Calculated properties

Measurements on ReAgO4 (I41/a) find a formation enthalpy of -176 kcal/mol, or -1.27 eV/atom (298 K). Within SCAN, scheelite-type ReAgO₄ (remark: doubtful: it includes the strain energy of another functional's geometry) is found to have an energy of formation of -1.34 eV per atom. A sheet of Sn3H was studied in DFT (PBE) (remark: doubtful), where its density of states within about 0.2 eV of the Fermi level equals 0.015 states/eV per atom. Within DFT (PBEsol), Fe₂TeSO₈F₂ (space group C2) (remark: not the ground state) is found to have a mean distance from S to its 4 nearest neighbours of 1.488 Å. As measured, AlAs (F-43m) has a shear modulus of 44 GPa, a Young's modulus of 116 GPa, a C11 of 119.9 GPa (zincblende), a C12 of 57 GPa, a C44 of 59 GPa and a Poisson's ratio of 0.27. Within r2SCAN+D3(BJ), AlAs is found to have a shear modulus (Hill average) of 45.49 GPa, a Young's modulus (Hill average) of 114.5 GPa, an elastic constant C11 of 119.8 GPa, an elastic constant C12 of 58.50 GPa, an elastic constant C44 of 59.31 GPa and a Poisson's ratio (Hill average) of 0.258. B substituting for C in Ta3AlC2 (space group P63/mmc) (1 in 16) was studied in r2SCAN meta-GGA, where its density of states within about 0.4 eV of the Fermi level equals 0.210 states/eV per atom. the chalcopyrite MgGeAs₂(110) surface (6.3-Å-thick slab) was studied in r2SCAN meta-GGA, where its ionization potential equals 5.33 eV. A (110)-oriented slab of BP (thickness ≈ 11 Å, Sb substituted for the outermost P) was studied in DFT (PBE), where its mean distance to the nearest neighbour equals 1.964 Å, its height between the outermost atoms equals 10.81 Å and its distance from a replaced site to the nearest atom of the rest of the film equals 2.171 Å. A neutral Sn-on-In antisite in KInSn (space group F-43m) (24-atom cell) was studied in DFT (PBE), where its density of states within about 0.4 eV of the Fermi level equals 0.187 states/eV per atom. A (001)-oriented slab of Ag (thickness: approx. 12 Å) was studied in DFT-LDA, where its lattice constant a equals 2.829 Å, its mean distance to the nearest neighbour equals 2.811 Å and its height between the outermost atoms equals 9.951 Å. Within r2SCAN meta-GGA, Ga₆AsN₅ (space group P31m) (remark: doubtful: it includes the strain energy of another functional's geometry) is found to have an energy of mixing from GaN and GaAs in the P63mc structure of 150.2 meV/atom. Within DFT (PBEsol), the Mg₂CaSb₂(0001) surface (space group P3̄m1) (7.5-Å-thick slab) is found to have a mean distance to the nearest neighbour of 2.856 Å, a distance between the film's outermost nuclei of 5.012 Å and a shortest distance between two atoms of 2.750 Å. Within PBE+D3(BJ), a neutral Te-on-P antisite (3-fold site) in P₄Te₃ (space group R3̄m) (simulation box of 28 atoms) is found to have a density of states within about 0.4 eV of the Fermi level of 0.318 states/eV per atom. the TaHfSi(110) surface (space group Fmmm) (8.9-Å-thick slab) was studied in DFT (PBE), where its mean distance to the nearest neighbour equals 2.654 Å, its distance between the film's outermost nuclei equals 7.672 Å and its shortest distance between two atoms equals 2.542 Å. the Pd₃Lu(111) surface (space group Pm3̄m) (4.6-Å-thick slab) was studied in DFT (PBEsol), where its mean distance to the nearest neighbour equals 2.760 Å, its distance between the film's outermost nuclei equals 2.261 Å and its shortest distance between two atoms equals 2.759 Å. Measurements on SrSi2 (P4332) find a volume of 23.04 Å³/atom (diffraction). Within PET-OMAD-S (machine-learned potential), SrSi₂ (space group P4₃32) is found to have a volume of 22.8 Å³ per atom. LiNaSeS (space group P3m1) was studied in revPBE, where its hole mass (harmonic mean over directions) equals 1.516 m_e. Within DFT (PBE), P incorporated on the C sublattice (next to 3 Hf and 3 W) in W₂Hf₂C₃ (space group R3̄m) (site fraction 1/12) is found to have a substitution energy of 1.55 eV. the TaCrO₄(100) surface (space group Pmn2₁) (6.1-Å-thick slab) was studied in DFT (PBEsol), where its ionization potential equals 5.17 eV. AlGaPSb (space group R3m) was studied in PET-OMAD-S (machine-learned potential), where its shear modulus (Hill average) equals 32.27 GPa, its Young's modulus (Hill average) equals 82.60 GPa, its elastic constant C11 equals 110.8 GPa, its elastic constant C12 equals 39.10 GPa, its elastic constant C13 equals 35.72 GPa and its elastic constant C33 equals 120.1 GPa. Within DFT (PBE), In₂PN (space group P3m1) is found to have a lattice constant a of 3.877 Å and a lattice constant c of 6.448 Å. Within revTPSS, the (11-20) surface of Mg4CdS5 (space group R3m) (8.1 Å film) is found to have a calculated band gap of 2.88 eV. Within r2SCAN meta-GGA, Bi incorporated on the Fe sublattice in FeSrO₂ (space group P4/mmm) (site fraction 1/8) is found to have a density of states within about 0.4 eV of the Fermi level of 0.245 states/eV per atom, a spin polarisation near the Fermi level of -58.71 %, a net spin moment of the cell of 24.06 μB and a largest spin moment on one atom of 3.534 μB. A sheet of ZrSnS4 (space group P2/m) (3 layers) was studied in r2SCAN+rVV10, where its cleavage energy equals 0.28 J/m². A two-dimensional crystal of ordered InTe₀.₅S₀.₅ was studied in HSE06 hybrid DFT, where its calculated band gap equals 2.25 eV. Within DFT (PBEsol), the ordered RuGe₀.₅Si₀.₅(001) surface (space group P2₁) (4.8-Å-thick slab) is found to have a surface energy of 2.31 J/m². the ε-TaN(101̄0) surface (space group P6̄2m) (16.5-Å-thick slab) was studied in DFT-LDA, where its density of states within about 0.2 eV of the Fermi level equals 0.234 states/eV per atom. Within DFT (PBE), In incorporated on the Ge sublattice in HgCaGeSe₃ (space group P6̄) (site fraction 1/6) is found to have a substitution energy of -0.39 eV. Within DFT (PBE), a (111)-oriented slab of In₃Y (thickness ≈ 11 Å, Pd substituted for the outermost In) is found to have a mean distance to the nearest neighbour of 2.864 Å, a height between the outermost atoms of 7.897 Å and a distance from a replaced site to the nearest atom of the rest of the film of 2.813 Å. Measurements on Fe (bcc, Im-3m) find a mean surface energy of 2.1 J/m². A (001) slab of ferrite (Fe) (9.9-Å-thick slab) was studied in EAM (force field), where its surface energy equals 2.46 J/m². A neutral S vacancy (next to 4 Mg and 2 Zn) in ordered Mg₀.₆Zn₀.₄S (space group I4/mmm) (simulation box of 50 atoms) was studied in r2SCAN meta-GGA (remark: doubtful), where its calculated gap between filled and empty levels equals 0.164 eV. Within r2SCAN meta-GGA, the (110) surface of ScAlN2 (space group P4/mmm) (4.3 Å film) is found to have an electron affinity of 2.13 eV. Within HSE06 hybrid DFT, Nb₂YLaO₈ (space group C2) is found to have a calculated widest gap near the Fermi level of 5.255 eV and a calculated gap between filled and empty levels of 5.255 eV.